Within G0W0 with spin-orbit coupling, MgIn2Te4 (I-4) is found to have a calculated band gap of 2.10 eV.
CdZnSeS (R3m) was studied in HSE06+D3, where its calculated band gap equals 1.71 eV. Experimentally, Cd0.5Zn0.5S0.5Se0.5 (wurtzite, P63mc) has a band gap of 2.45 eV (film, 300 K, optical transmission).
La12Y11GaO24(O2)12 (Cm) was studied in hybrid DFT (HSE06), where its calculated band gap equals 5.10 eV.
Nd2SiI2 (R-3m) was studied in HSE06+D3 (remark: 4f levels left out), where its calculated band gap equals 0.25 eV.